| formula | symmetry | method | formation energy from the elements [eV atom⁻¹] | experiment |
|---|---|---|---|---|
| TlGdP2S6 | #4 | r2SCAN+rVV10 | -0.94 | - |
| Fe3Co4Ge2 | P-3m1 | r2SCAN | -0.16 | - |
| CaMgPdGa2 | #44 | r2SCAN | -0.57 | - |
| Ti4CoGa3 | #123 | r2SCAN | -0.45 | - |
| CsK2PuBr6 | #14 | r2SCAN+U | -2.01 | - |
| Ba2NiRhIn6 | #166 | r2SCAN | -0.47 | - |
| MgNi3Sn3 | #148 | r2SCAN | -0.16 | - |
| TlYMo2O8 | #164 | r2SCAN | -2.42 | - |
| La4IrAg3 | P4/mmm | r2SCAN | -0.38 | - |
| Cs3BeF5 | I4/mcm | r2SCAN | -3.21 | - |
| Sr2ScUO6 | P21/c | r2SCAN+U | -3.61 | - |
| CuSO4 | P-1 | r2SCAN+U | -1.30 | CuSO4 (Pnma): formation enthalpy -1.332 eV/atom (powder, 298.15 K, calorimetry) |
| La4Ag3In | #166 | r2SCAN | -0.36 | - |
| Pd4Cu7Au | #164 | r2SCAN | -0.08 | - |
| RbPt3 | #59 | r2SCAN | -0.17 | - |
| ZrTi6Mo2 | #164 | r2SCAN | 0.02 | - |